First-principles data

When ottemannite Sn2S3 (Pnma) (-1.5% biaxial strain in the (001) plane) is calculated with DD-RSH-CAM+SOC, the calculated E_gap is 1.32 eV. In the lab, unstrained Sn2S3 (Pnma) shows a band gap of 1.1 eV (single crystal, XPS and inverse photoemission). We ran HSE06 on H6 Na1 Ru1 Y1 (#216) and found that its calculated E_gap is 3.96 eV. We ran r²SCAN on Mo1 Ta8 W3 (#71) (at 8 GPa) and found that its calculated E_gap is 0.00 eV. We ran HSE06 on B1 Br1 Cd2 Cl1 K1 O3 (#146) (fixed RbCd2BO3BrCl cell) and found that its calculated E_gap is 4.03 eV. When Bi1 Na2 Se1 Te3 Y1 (#6) (+2% (010) biaxial strain) is calculated with AK13, the calculated E_gap is 2.38 eV. When In1 N1 Ti2 (#160) (fixed Hf2InN cell) is calculated with AM05, the calculated E_gap is 0.00 eV. Experiment gives unstrained In1 N1 Ti2 (Cr2AlC type, P63/mmc) a band gap of 0 eV (a metal, no gap). When indium monosulfide (#166) is calculated with rVV10, the calculated E_gap is 0.33 eV. In the lab, InS (Pnnm) shows a band gap of 1.9 eV (single crystal, 300 K, optical measurements). We ran GW (G₀W₀@r2SCAN) on Cd3 Hg2 Se5 (#160) and found that its calculated E_gap is 0.53 eV. When B4 magnesium selenide is calculated with DD-RSH-CAM, the calculated E_gap is 4.30 eV. In experiments on MgSe (zinc blende, F-43m), the band gap is 4.05 eV (300 K). We ran HSE06 on Al1 In6 Sb7 (#119) and found that its calculated E_gap is 0.53 eV. We ran PBEsol on Ga3AlP2As2 (R3m) (+3% biaxial strain in the (11-20) plane) and found that its calculated E_gap is 0.56 eV. When Ag1 Lu1 O1 S1 (#67) is calculated with HSE06, the calculated E_gap is 2.21 eV. We ran r2SCAN+D3(BJ)+SOC on MgHfZrIn (P2/m) and found that its calculated E_gap is 0.00 eV. When In1 K1 S2 (#160) (fixed TlInS2 cell) is calculated with HSE06, the calculated E_gap is 2.91 eV. We ran PBEsol on Zn5In2S8 (I-4m2) and found that its calculated E_gap is 1.50 eV. Experimentally, Zn5In2S8 (hexagonal) has a band gap of 2.84 eV. We ran HSE06 on Ag1 Ba1 La2 (#99) and found that its calculated E_gap is 0.00 eV. We ran HSE06 on Ca2 F8 Si1 (#12) (fixed Sr2SiF8 cell) and found that its calculated E_gap is 8.84 eV. When In4As3Bi (P-43m) is calculated with HSE06, the calculated E_gap is 0.00 eV. When Rb1 Sb1 Zn1 (#187) is calculated with r²SCAN, the calculated E_gap is 0.79 eV. When boron nitride (#216) (+3.6% [001] uniaxial strain) is calculated with PBEsol, the calculated E_gap is 3.90 eV. In the lab, unstrained BN (zincblende, F-43m) shows a band gap of 6.36 eV (298 K). When antimony sulfobromide (#12) is calculated with DD-r2SCANH, the calculated E_gap is 2.41 eV. When SbSBr (Pnma) is measured, the band gap is 2.2 eV (single crystal, photoconductivity spectrum). We ran rSCAN on Br1 Cs1 H1 I1 (#6) and found that its calculated E_gap is 4.47 eV. We ran HSE06 on Ba3Ca2Bi2O2 (P-4m2) and found that its calculated E_gap is 0.90 eV. When Ni1 Ru1 Sn2 V2 (#122) is calculated with HSE06, the calculated E_gap is 0.68 eV. When S4 Se6 Ti2 Zr3 (#156) is calculated with HSE06 (remark: doubtful), the calculated E_gap is 0.31 eV. When Ag3 Na1 Se4 Zr1 (#215) is calculated with HSE06, the calculated E_gap is 2.18 eV. When indium nitride (#216) is calculated with TASK, the calculated E_gap is 0.24 eV. When it is measured, the band gap is 0.61 eV (zincblende, direct). We ran PBEsol on Sc2NO (R-3m) and found that its calculated E_gap is 0.00 eV. We ran PBEsol+DMFT on Al3 Cu1 Fe2 (#123) and found that its calculated E_gap is 0.00 eV. When MoWO5 (I4mm) is calculated with optB88-vdW+U, the calculated E_gap is 0.00 eV. When barium carbonate (#155) is calculated with HSE06, the calculated E_gap is 5.98 eV. We ran SCAN+rVV10 on Ag6 Al3 Ga1 Sr2 (#187) and found that its calculated E_gap is 0.00 eV.